At the PBEsol+SOC level, Zr₂Co₂FeNi intermetallic (space group C2/m, monoclinic) shows a net spin moment of 0.46 μ_B/atom.
At the PBEsol level, ordered WNbGe₁.₅Si₂.₅ (space group P4mm, tetragonal) shows a volume of 14.4 Å³ per atom.
At the r²SCAN level, Hf₂MoIn intermetallic (space group P4/mmm, tetragonal) (at 6 GPa) shows a near-Fermi-level density of states (DOS, window half-width ≈ 0.2 eV) of 0.496 states/eV per atom and an avg. Fermi velocity vF of 4.586 10⁵ m/s.
At the LDA level, VPt intermetallic (space group P4/mmm, tetragonal) shows a near-Fermi-level density of states (DOS, window half-width ≈ 0.2 eV) of 0.718 states/eV per atom and an avg. Fermi velocity vF of 4.475 10⁵ m/s.
According to r²SCAN, CuZnIn intermetallic (space group F-43m, cubic) has a volume of 18.0 Å³ per atom.
According to PBEsol, AgLuSSe (space group R-3m, rhombohedral) has an electron effective mass of 0.22 m_0.
According to PBEsol, Ga₂BaS₂Te₂ (space group Cccm, orthorhombic) has a static dielectric constant of 12.0.
At the LDA level, SnGeSi (space group P3m1) (+1% biaxial strain in the (0001) plane) shows a calculated energy band gap of 0.00 eV.
According to PET-OMat-S (machine-learned potential), the platinum zinc antimonide Pt₆ZnSb (space group Fm-3m, cubic) has a K0 of 194 GPa.
According to PBEsol, PbSiO₃ (space group Pm-3m, cubic) (-3% biaxial strain in the (001) plane) has a mean electronic dielectric constant ε∞ of 6.076, a long-wavelength refractive index n∞ averaged over polarisation directions of 2.465 and a ne − no of -0.039. As measured, unstrained PbSiO3 (alamosite, P2/c) has a size of the birefringence of 0.021 (single crystal, at 589 nm). As measured, unstrained PbSiO3 (monoclinic) has a refractive index of 1.961 (at 589 nm, anisotropic crystal).
According to TASK, ordered RbAuSe₀.₇₅S₀.₂₅ (space group Imm2, orthorhombic) has a calculated energy band gap of 3.20 eV.
At the LDA level, the francium gold selenide FrAuSe (space group Cmcm, orthorhombic) shows a hole conductivity effective mass (directional harmonic mean) of 0.209 m_0.
At the MACE-MPA-0 (machine-learned potential) level, SiSn (space group P63mc) shows a volume of 27.3 Å³ per atom.
At the r²SCAN level, LaAuO2 (space group R-3m) (remark: without LO-TO splitting) shows a maximum zone-center phonon frequency (no LO-TO splitting) of 639 1/cm.
At the PBEsol0 level, cubic perovskite TaKO₃ (+2.4% uniaxial strain along [001]) shows a calculated energy band gap of 4.15 eV. In the lab, unstrained TaKO3 (perovskite, Pm-3m) shows a band gap of 3.5 eV (approximate).
According to r²SCANh, the strontium nickel fluoride SrNiF₆ (space group R-3m, rhombohedral) has a volume of 12.0 Å³ per atom. In experiments on it, the volume is 12.02 Å³/atom (diffraction).